With r²SCAN, we obtain for tetragonal Ba2HFI2 [P-4m2] (+0.8% [110] uniaxial strain) a lowest optical phonon frequency at Γ (imaginary shown as negative) of 63.98 cm-1, an average high-frequency dielectric constant of 3.818 and a zero-frequency electronic refractive index (directional average) of 1.954. With r²SCAN, we obtain for MgAg$_2$SiS$_4$ [No. 82] a lowest optical phonon frequency at Γ (imaginary shown as negative) of 31.79 cm-1, a Tr(κ$_L$)/3 at 300 K of 0.790 W/(m K), a κ$_L$ (⊥ c, 300 K) of 0.809 W/(m K), a c-axis lattice thermal conductivity at 300 K of 0.750 W/(m K) and a Tr(κ$_L$)/3 at 300 K with zero isotopic mass variance of 0.793 W/(m K). Calculations on MgGa$_2$Se$_3$Te [No. 1] with SCAN+rVV10 yield a volume of 26.8 A^3/atom. Calculations on RuMnTe4 [P2/m] with rVV10 (remark: without LO-TO splitting) yield a highest Γ-point phonon frequency of 219 cm-1. Calculations on OsAlO$_4$ [No. 14] with HSE yield a largest on-site spin moment of 0.568 Bohr magnetons. Calculations on Ti2TaIn [P4/mmm] with PET-OMat-S (machine-learned potential) yield a lowest optical phonon frequency at Γ (imaginary shown as negative) of 113.2 cm-1. Calculations on beta-CoGa (at 9 GPa) with SG4 yield a volume of 11.0 A^3/atom. In experiments on CoGa (Pm-3m) at ambient pressure, the volume is 11.98 Å³/atom (diffraction). Calculations on Ga$_2$Si$_4$O$_{11}$ [No. 2] with TASK yield an electron effective mass of 0.59 m0. With PET-OMAD-S (machine-learned potential), we obtain for stannite-type AZTS (+1% biaxial strain in the (001) plane) a volume of 22.4 A^3/atom. Calculations on PtCuAgZn [No. 99] with HSE03+SOC yield a calculated bandgap of 0.00 eV. Calculations on CaZnSbH [P3m1] with AFQMC yield an energy of cohesion of 2.701 eV per atom. With r²SCAN, we obtain for HfCo$_2$Ga [No. 225] (-1% uniaxial strain along [111]) an electronic DOS in a window of about ±0.2 eV centered on the Fermi energy of 0.326 states/eV per atom, a mean magnitude of the group velocity on the Fermi surface of 4.456 10⁵ m/s, a spin polarization near the Fermi level of 77.23 %, a largest on-site spin moment of 0.753 Bohr magnetons, an E$_{strain}$ of 1.120 meV atom⁻¹ and a stress along the uniaxial loading direction (positive for tension) of -2.752 GPa. With r²SCAN, we obtain for Hf$_3$CN$_2$ [No. 139] (on the lattice of Ti3CN2) an electronic DOS in a window of about ±0.2 eV centered on the Fermi energy of 0.190 states/eV per atom. Calculations on Hf4RhAg [P4/mmm] with GGA-PBEsol yield an elastic stiffness c33 of 176.7 GPa, an elastic stiffness c44 of 79.57 GPa, a free-carrier plasma energy averaged over all directions of 3.743 eV, an in-plane Drude plasma frequency of 4.176 eV, an intraband plasma energy for polarisation parallel to the c axis of 2.676 eV and a ρ × λ (directional average) of 15.98 10⁻¹⁶ Ω m². Calculations on Y$_3$Ag$_3$ZrTe$_8$ [No. 166] with PET-OMAD-S (machine-learned potential) yield a volume of 29.0 A^3/atom. Calculations on CsIrSe$_2$ [No. 160] with RPA@r2SCAN yield an E$_f$ of -0.73 eV per atom. Calculations on Zr$_2$Ir$_3$Cd$_2$ [No. 166] with PET-OMat-S (machine-learned potential) yield an arithmetic mean of the Voigt and Reuss shear moduli of 38.20 GPa, an isotropic Young's modulus in the Voigt–Reuss–Hill (VRH) scheme of 104.4 GPa, an elastic stiffness c11 of 213.3 GPa, an elastic stiffness c12 of 113.3 GPa, an elastic stiffness c13 of 85.94 GPa and an elastic stiffness c33 of 184.9 GPa. Calculations on V$_3$N [No. 182] (on the lattice of Fe3N) with rMS-RPBEl yield an electronic DOS in a window of about ±0.2 eV centered on the Fermi energy of 1.149 states/eV per atom. With PBEsol+SOC, we obtain for Fe$_3$Co$_2$ [No. 69] a magnetic moment of 2.20 μB/atom. With GGA-PBEsol, we obtain for SrCuSn [P4/nmm] a volume of 25.1 A^3/atom. Calculations on ordered Rb$_{0.5}$K$_{0.5}$AgTe [No. 164] with HSE yield a volume of 33.9 A^3/atom. With GGA-PBEsol, we obtain for aluminium antimonate [No. 152] (on the lattice of AlAsO4) a calculated bandgap of 2.60 eV. With GGA-PBEsol, we obtain for Pt5Ga [C2/m] an E$_f$ of -0.26 eV per atom. Calculations on K$_3$AuC$_4$N$_4$ [No. 161] with vdW-DF3-opt2 yield a volume of 19.3 A^3/atom. With r²SCAN, we obtain for La6As2SbBi3 [C2/m] (at 1.5 GPa) a volume of 33.3 A^3/atom. Calculations on ordered In$_{0.75}$Al$_{0.25}$As [No. 156] with GGA-PBEsol yield a lowest optical phonon frequency at Γ (imaginary shown as negative) of 35.43 cm-1, a Tr(κ$_L$)/3 at 300 K of 14.82 W/(m K), a κ$_L$ (⊥ c, 300 K) of 16.19 W/(m K) and a Tr(κ$_L$)/3 at 300 K with zero isotopic mass variance of 14.83 W/(m K). With G0W0+BSE, we obtain for hexagonal lanthanum sesquioxide [No. 164] (remark: doubtful) a ground-state direct-exciton binding energy of 0.530 eV and an index of refraction at 589 nm (excitons included) of 2.173. When it is measured, the refractive index is 1.89 (at 2000 nm). With GW (G0W0 from r2SCAN), we obtain for Na$_3$In$_2$GaO$_6$ [No. 162] (+1% uniaxial strain along [0001]) a calculated bandgap of 4.04 eV. With GGA-PBEsol, we obtain for wurtzite CdTe [P63mc] (+0.5% uniaxial strain along [0001]) (remark: without LO-TO splitting) a highest Γ-point phonon frequency of 144 cm-1. Measurements on unstrained CdTe (F-43m) find a highest zone-centre phonon of 141 cm⁻¹ (Raman scattering). With r2SCAN+D3(BJ), we obtain for Mo$_3$SnS$_7$Te [No. 156] (+0.5% uniaxial strain along [1-100]) a lowest optical phonon frequency at Γ (imaginary shown as negative) of 15.85 cm-1. With GGA-PBEsol, we obtain for NaFeSe$_3$ [No. 148] (remark: without LO-TO splitting) a highest Γ-point phonon frequency of 251 cm-1. Calculations on Pt$_3$Pd$_3$GeSi$_2$ [No. 189] with PET-OMAD-S (machine-learned potential) yield an E$_f$ of -0.67 eV per atom.